First-principles data

tetragonal bismuth(III) oxybromide / LAK / photon energy at which the absorption coefficient reaches 10 μm⁻¹ 4.099 eV / reflectance at 589 nm 18.10 % / n at 589 nm 2.481 / extinction coefficient k at 589 nm 0.000 / n at 193 nm 2.090 / extinction coefficient k at 193 nm 2.122; vs measured: BiOBr (layered BiOBr, P4/nmm): refractive index = 2.2 (nanostructure, at 1550 nm, in the basal plane, spectral ellipsometry)
Pb<sub>2</sub>HfSrO<sub>6</sub> (F-43m) / DFT (PBEsol) / photon energy at which the absorption coefficient reaches 10 μm⁻¹ 3.496 eV / reflectance at 589 nm 19.40 % / n at 589 nm 2.574 / extinction coefficient k at 589 nm 0.000 / n at 193 nm 2.068 / extinction coefficient k at 193 nm 1.250
magnesium telluride (P4<sub>2</sub>/mnm), +0.5% [100] uniaxial strain / RS-DDH / photon energy at which the absorption coefficient reaches 10 μm⁻¹ 4.350 eV / reflectance at 589 nm 15.26 % / n at 589 nm 2.282 / extinction coefficient k at 589 nm 0.000 / n at 193 nm 2.244 / extinction coefficient k at 193 nm 2.148
SnMg<sub>2</sub>SiN<sub>4</sub> (I-42m), -0.5% [001] uniaxial strain / vdW-DF2 / photon energy at which the absorption coefficient reaches 10 μm⁻¹ 3.492 eV / reflectance at 589 nm 18.58 % / n at 589 nm 2.514 / extinction coefficient k at 589 nm 0.046 / n at 193 nm 2.344 / extinction coefficient k at 193 nm 0.975
magnesium boronitride (P4/mmm), (001) plane strained biaxially by +1% / HSE06 hybrid DFT / photon energy at which the absorption coefficient reaches 10 μm⁻¹ 4.620 eV / reflectance at 589 nm 12.46 % / n at 589 nm 2.090 / extinction coefficient k at 589 nm 0.033 / n at 193 nm 2.318 / extinction coefficient k at 193 nm 0.489
GaAlSe2 (P-6m2) / rev-vdW-DF2 / photon energy at which the absorption coefficient reaches 10 μm⁻¹ 2.631 eV / reflectance at 589 nm 28.67 % / n at 589 nm 3.303 / extinction coefficient k at 589 nm 0.073 / n at 193 nm 2.020 / extinction coefficient k at 193 nm 2.367
PdGeS (Pca21), +0.75% biaxial strain in the (010) plane / HSE06 hybrid DFT / photon energy at which the absorption coefficient reaches 10 μm⁻¹ 1.315 eV / reflectance at 589 nm 47.17 % / n at 589 nm 4.796 / extinction coefficient k at 589 nm 1.649 / n at 193 nm 1.676 / extinction coefficient k at 193 nm 1.834
HfGeO4 (Cmmm), -3.6% biaxial strain in the (100) plane / HSE06 hybrid DFT / photon energy at which the absorption coefficient reaches 10 μm⁻¹ 6.743 eV / reflectance at 589 nm 10.34 % / n at 589 nm 1.948 / extinction coefficient k at 589 nm 0.000 / extinction coefficient k at 193 nm 0.130
HfSn2PtS8 (P3m1), +3.6% biaxial strain in the (0001) plane / evGW0@PBEsol / photon energy at which the absorption coefficient reaches 10 μm⁻¹ 2.406 eV / reflectance at 589 nm 31.48 % / n at 589 nm 3.504 / extinction coefficient k at 589 nm 0.411 / n at 193 nm 2.459 / extinction coefficient k at 193 nm 1.845
SrBaO<sub>4</sub> (C2/m), under 12 GPa pressure / sX-LDA / photon energy at which the absorption coefficient reaches 10 μm⁻¹ 7.863 eV / reflectance at 589 nm 9.714 % / n at 589 nm 1.906 / extinction coefficient k at 589 nm 0.000 / n at 193 nm 2.122 / extinction coefficient k at 193 nm 0.038
SnSeO<sub>5</sub> (C2/c), under 3 GPa pressure / DFT (PBEsol) / photon energy at which the absorption coefficient reaches 10 μm⁻¹ 3.427 eV / reflectance at 589 nm 13.49 % / n at 589 nm 2.161 / extinction coefficient k at 589 nm 0.003 / n at 193 nm 1.978 / extinction coefficient k at 193 nm 0.660
KAsN2 (Fd-3m) / DFT (PBEsol) / photon energy at which the absorption coefficient reaches 10 μm⁻¹ 2.656 eV / reflectance at 589 nm 18.43 % / n at 589 nm 2.488 / extinction coefficient k at 589 nm 0.189 / n at 193 nm 2.181 / extinction coefficient k at 193 nm 0.850
chalcopyrite magnesium silicon arsenide / optB86b-vdW / photon energy at which the absorption coefficient reaches 10 μm⁻¹ 2.136 eV / reflectance at 589 nm 40.42 % / n at 589 nm 4.458 / extinction coefficient k at 589 nm 0.371 / n at 193 nm 1.259 / extinction coefficient k at 193 nm 2.530
Ti2Cl3Br3 (Amm2) / BEEF-vdW / photon energy at which the absorption coefficient reaches 10 μm⁻¹ 0.972 eV / reflectance at 589 nm 13.01 % / n at 589 nm 2.092 / extinction coefficient k at 589 nm 0.244 / n at 193 nm 1.512 / extinction coefficient k at 193 nm 0.971
lead metagermanate (Pmmn) / SCAN / photon energy at which the absorption coefficient reaches 10 μm⁻¹ 3.747 eV / reflectance at 589 nm 16.65 % / n at 589 nm 2.379 / extinction coefficient k at 589 nm 0.000 / n at 193 nm 2.339 / extinction coefficient k at 193 nm 1.196; vs measured: PbGeO3 (phase not stated): refractive index = 2.042 (mean index)
Cs<sub>3</sub>H<sub>2</sub>F (P-3m1) / DFT-LDA / photon energy at which the absorption coefficient reaches 10 μm⁻¹ 2.890 eV / reflectance at 589 nm 9.713 % / n at 589 nm 1.905 / extinction coefficient k at 589 nm 0.000 / n at 193 nm 1.423 / extinction coefficient k at 193 nm 0.660
titanium(IV) oxide (P6<sub>3</sub>/mmc) / r2SCAN meta-GGA / photon energy at which the absorption coefficient reaches 10 μm⁻¹ 4.017 eV / reflectance at 589 nm 8.458 % / n at 589 nm 1.820 / extinction coefficient k at 589 nm 0.000 / n at 193 nm 1.481 / extinction coefficient k at 193 nm 0.580; vs measured: TiO2 (phase not stated): refractive index = 2.71
LiRbGeF<sub>6</sub> (P312), (11-20) plane strained biaxially by +3% / r2SCAN meta-GGA / photon energy at which the absorption coefficient reaches 10 μm⁻¹ 7.946 eV / reflectance at 589 nm 2.465 % / n at 589 nm 1.373 / extinction coefficient k at 589 nm 0.000 / n at 193 nm 1.465 / extinction coefficient k at 193 nm 0.000
Zr<sub>2</sub>TiS<sub>5</sub>Se (Cm) / r²SCAN+D3(BJ) / photon energy at which the absorption coefficient reaches 10 μm⁻¹ 1.446 eV / reflectance at 589 nm 40.03 % / n at 589 nm 3.637 / extinction coefficient k at 589 nm 1.660 / n at 193 nm 1.964 / extinction coefficient k at 193 nm 1.907
Cs2TiF2Cl4 (C2/m) / HSEsol / photon energy at which the absorption coefficient reaches 10 μm⁻¹ 3.895 eV / reflectance at 589 nm 7.424 % / n at 589 nm 1.749 / extinction coefficient k at 589 nm 0.000 / n at 193 nm 1.869 / extinction coefficient k at 193 nm 0.241
BaCu3InS4 (Ama2) / DFT (PBEsol) / photon energy at which the absorption coefficient reaches 10 μm⁻¹ 1.966 eV / reflectance at 589 nm 31.20 % / n at 589 nm 3.414 / extinction coefficient k at 589 nm 0.606 / n at 193 nm 2.077 / extinction coefficient k at 193 nm 1.759